Computed values

HSE06@PBE gives a sheet of HfSeS (space group No. 156) (4-layer stack) a calculated smallest direct gap of 2.448 eV. PBE gives a (001) film of CaMoO4 (thickness ≈ 8 Å) a calculated smallest direct gap of 3.291 eV. Experiment gives bulk InSe (rhombohedral, R3m) a smallest direct gap of 1.35 eV. HSE06@PBE gives a sheet of monoclinic InSe (space group C2/m) (1 layer) a calculated smallest direct gap of 2.675 eV. HSE06@PBE predicts that the (110) surface of SnSiO4 (space group C2221) (15.3 Å film) has a calculated smallest direct gap of 4.661 eV. HSE06@PBE gives the (11-20) surface of GeSi3 (space group R3m) (3.9 Å film, hydrogen-capped) a calculated smallest direct gap of 2.852 eV. RPBE gives CdZnS2 (space group No. 156) a calculated smallest direct gap of 1.589 eV. Measurements on Bi2Se3 (R-3m) find a band gap of 0.22 eV (rhombohedral tetradymite, 10 K, luminescence). r²SCAN+D3(BJ) predicts that rhombohedral Bi2Se3 has a calculated smallest direct gap of 0.622 eV. vdW-DF-cx predicts that the (010) facet of TiSiO4 (space group No. 65) (9.4 Å thick film) has a calculated smallest direct gap of 0.601 eV. HSE06@PBE predicts that the (11-20) facet of BaTlSiH (space group No. 156) (6.8 Å thick film) has a calculated smallest direct gap of 0.923 eV. In the lab, bulk HfO2 (phase not stated) shows a smallest direct gap of 5.9 eV. revPBE predicts that the (100) facet of HfO2 (space group No. 137) (5.3 Å thick film) has a calculated smallest direct gap of 2.751 eV. r²SCAN+D3(BJ) predicts that a sheet of Sn2SSe3 (space group Cm) (2 layers) has a calculated smallest direct gap of 1.183 eV. r²SCAN+D3(BJ) gives a sheet of PbF4 (space group No. 139) (3-layer stack) a calculated smallest direct gap of 2.998 eV. HSE06 gives the (100) surface of BiCuSeO (space group P4/nmm) (3.9 Å film) a calculated smallest direct gap of 1.413 eV. Measurements on InGaO3 (β-Ga2O3 type, C2/m) find a band gap of 3.3 eV (approximate). HSE06@PBE gives InGaO3 (space group No. 161) a calculated smallest direct gap of 3.354 eV. PBE0@PBE predicts that the (001) facet of scheelite ZrGeO4 (5.3 Å thick film) has a calculated smallest direct gap of 6.601 eV. HSE06 gives the (001) surface of In2PAs (space group P213) (11.1 Å film) a calculated smallest direct gap of 1.092 eV.